NaUO4 in R-3m, +2.4% biaxial strain in the (0001) plane; OFR2; volume: 13.5 Å³/atom [lab value: unstrained NaUO4 (R-3m): volume 13.28 Å³/atom (diffraction)]
triclinic CaGe2O5; r²SCAN; volume: 11.4 Å³/atom [lab value: volume 11.35 Å³/atom (diffraction)]
Zr3TiC2Sn2 in P3m1, #156, +2.4% uniaxial deformation along [11-20]; r²SCAN; volume: 17.5 Å³/atom
NaZnSeH in R-3m, #166; HSE06; volume: 18.7 Å³/atom